DFT results

formula, space group, system, functional, remark, result, experiment
BiSbSe3, Pnma, -, HSE06+D3, -, calculated energy gap 1.18 eV, -
LaGaTe2, Cmcm, elements: metals, DFT-r2SCAN, -, minimum site-exchange energy of two unlike atoms 2.15 eV, -
Sr23LuSn4O32, Cmmm, -, r²SCANh, -, volume 17.1 Å³/atom, -
CsSbI4, C2/c, (021) surface, r²SCAN+rVV10, perhaps lowered by a distortion, surface energy γ 0.17 J m⁻², -
cubic double perovskite Sr2CrTaO6, -, -, DFT-HSE06, -, magnetic moment per atom 0.00 μ_B/atom, -
Ag18Bi5RhSe18, P1, -, r²SCAN+rVV10, -, magnetic moment per atom 0.00 μ_B/atom, -
KAc5Se8, I-4, -, r²SCAN+rVV10, -, E_f -2.33 eV/atom, -
ordered Sn0.0625Si0.9375S2, I-4, -, a fit to the RPA's screening (on r²SCAN's bands), -, screening parameter μ 1.21 Å⁻¹, -
Mg8Mn3O11, R-3m, -, DFT-HSE06, -, volume 9.7 Å³/atom, -
CaFeTeO6, C2, -, r²SCAN+rVV10, -, shear modulus 53 GPa; tensile modulus 138 GPa, -
spinel CaCr2O4, -, -, r²SCAN+U, -, volume 11.7 Å³/atom, CaCr2O4 (Pmmn): volume 11.79 Å³/atom (diffraction)
Sc4HfN5, Immm, interstitial H, DFT-PBEsol, -, binding energy (BE) of one additional H atom -1.32 eV; partial atomic volume of a single added H atom 2.6 Å³; Δμ_tot of the cell upon incorporation of a single H atom 0.00 μB, -
Ag2SiO3, P2_12_12_1, -, DFT-r2SCAN, -, r2SCAN electronic dielectric constant 4.37, -
TaAl2 (013) surface, Pnma, -, DFT-r2SCAN, -, vacuum work function 4.55 eV, -
SmMn2Si2, I4/mmm, -, DFT-r2SCAN, 4f moments left out, largest atomic magnetic moment 3.37 μB; spontaneous magnetization 0.00 T; magnitude of the spin polarization at the Fermi level 0.00 %; energy gain of the FM state over the most stable alternative spin configuration -72 meV per magnetic atom, -
ordered Hg0.4Cd0.4Zn0.2Te (118) surface, I-4m2, -, r²SCAN+rVV10, -, surface energy γ 0.37 J m⁻², -